First-principles data

[rev-vdW-DF2] rhombohedral tungsten disulphide: volume = 18.0 Å³ per atom [experiment: volume = 17.74 Å³/atom (diffraction)]
[GFN1-xTB (tight binding)] ordered Ge0.75Si0.25 (space group P3m1, trigonal): calculated energy gap = 0.00 eV
[MACE-MPA-0+D3(BJ) (machine-learned potential)] Sr6PbSnO2 (space group P4/mmm): wavenumber of the lowest-lying optical phonon at the Brillouin zone centre (negative if imaginary) = 63.28 cm-1
[r²SCAN] Hf3ZrO8 (space group P-42m), -2.25% biaxial strain in the (001) plane, other dimensions held: conduction-band effective mass = 1.05 mₑ
[GGA-PBEsol] ferroelectric lithium metatantalate (space group R3c, rhombohedral), +2% uniaxial deformation along [11-20], cell otherwise fixed: ⟨dNN⟩ = 1.952 Å, minimum first-shell distance around O = 1.920 Å, d_max from O to its first coordination shell = 2.317 Å
[MEAM (force field)] CoCu (space group P-6m2, hexagonal), -0.8% [11-20] uniaxial strain: volume = 11.6 Å³ per atom
[PET-OMat-S (machine-learned potential)] KLaTi2O6 (space group P4/mmm, tetragonal), +1.5% [100] uniaxial strain: total energy per atom referenced to zero strain = 1.951 meV per atom, uniaxial stress σ (positive in tension) = 3.376 GPa
[r²SCAN] hcp palladium (space group P63/mmc, hexagonal), under biaxial strain of +2% in the (10-10) plane (remark: without LO-TO splitting): highest phonon wavenumber at q = 0 (without LO–TO splitting) = 194 cm-1
[PET-OMAD-S (machine-learned potential)] ordered Cu2Sb0.25As0.75 (space group Amm2, orthorhombic), under biaxial strain of +1% in the (010) plane: volume = 14.4 Å³ per atom
[PET-OMat-S (machine-learned potential)] PtCoNi2Si4 (space group Pm, monoclinic): volume = 12.9 Å³ per atom
[GGA-PBE] ZrSnS4, 2D sheet: E_vac − E_VBM = 6.60 eV
[AM05] IrSi2 (space group Fm-3m), +2.4% uniaxial strain along [001], other dimensions held: density of states within about 0.2 eV of the Fermi energy = 0.354 states/eV per atom, average Fermi velocity = 7.870 10⁵ m/s
[GGA-PBEsol] TiSnSe2Te2, sheet: work function Φ = 5.16 eV
[GGA-PBEsol] SnC (space group F-43m), on the lattice of TiC: stiffness matrix element C44 = 128.1 GPa, Hill-averaged Poisson ratio = 0.382, polycrystalline longitudinal elastic wave velocity vl = 7.144 km/s, polycrystalline shear wave velocity = 3.118 km/s, Debye temperature from elastic constants = 447.3 K
[WC] CdI2, sheet, +2.25% biaxial strain in its plane (remark: without LO-TO splitting): highest phonon wavenumber at q = 0 (without LO–TO splitting) = 148 cm-1
[revPBE+D3(BJ)] Ag5CuGaSn (space group Pmm2, orthorhombic), +1.5% uniaxial deformation along [100], cell otherwise fixed: density of states within about 0.2 eV of the Fermi energy = 0.273 states/eV per atom, total energy per atom referenced to zero strain = 2.331 meV per atom, uniaxial stress σ (positive in tension) = 2.438 GPa